{"compound": "K6MnSe4", "space_group": "P63mc", "system": "spins ferromagnetic", "method": "DFT (PBE)", "max. atomic spin moment ms [Bohr magnetons]": 4.621}
{"compound": "SnVMoSe6 (tin vanadium molybdenum selenide)", "space_group": "#156", "method": "r2SCAN+rVV10", "max. atomic spin moment ms [Bohr magnetons]": 1.478}
{"compound": "NaLa4CoO8", "space_group": "Cmmm", "method": "PBE+U", "max. atomic spin moment ms [Bohr magnetons]": 1.830}
{"compound": "calcite-type MnCO3", "method": "SCAN", "max. atomic spin moment ms [Bohr magnetons]": 4.566, "expt.": "ordered moment = 5 μB (calcite, for Mn)"}
{"compound": "Na4IrO4 (sodium iridium oxide)", "space_group": "#87", "method": "PW91", "max. atomic spin moment ms [Bohr magnetons]": 1.407}
{"compound": "Re5Ni10In4Sb", "space_group": "R-3m", "method": "DFT (PBE)", "max. atomic spin moment ms [Bohr magnetons]": 1.080}
{"compound": "Hf2ZrVO8", "space_group": "Cmmm", "method": "r2SCAN+rVV10", "max. atomic spin moment ms [Bohr magnetons]": 0.994}
{"compound": "intermetallic MnGa4", "space_group": "#229", "method": "DFT (LDA)", "max. atomic spin moment ms [Bohr magnetons]": 0.719, "expt.": "ordered moment = 0.8 μB (cubic PtHg4 type, for Mn, 1.5 K, neutron powder diffraction)"}
{"compound": "MnSO4", "space_group": "#63", "system": "+1.6% uniaxial deformation along [010]", "method": "DFT (PBE)", "max. atomic spin moment ms [Bohr magnetons]": 4.546, "E_strain [meV atom⁻¹]": 0.583, "axial stress under uniaxial loading (tensile positive) [GPa]": 1.242, "expt.": "unstrained MnSO4 (orthorhombic, Cmcm): ordered moment = 4.8 μB (for Mn, 4.2 K)"}
{"compound": "La2MnAlO6 (lanthanum manganese aluminum oxide)", "space_group": "#123", "method": "HSEsol", "max. atomic spin moment ms [Bohr magnetons]": 3.354}
{"compound": "Re2CoSi (rhenium cobalt silicide)", "space_group": "#216", "method": "HSE03", "max. atomic spin moment ms [Bohr magnetons]": 1.878}
{"compound": "SrNiC2O6", "space_group": "R-3m", "method": "PBE+U", "max. atomic spin moment ms [Bohr magnetons]": 1.820}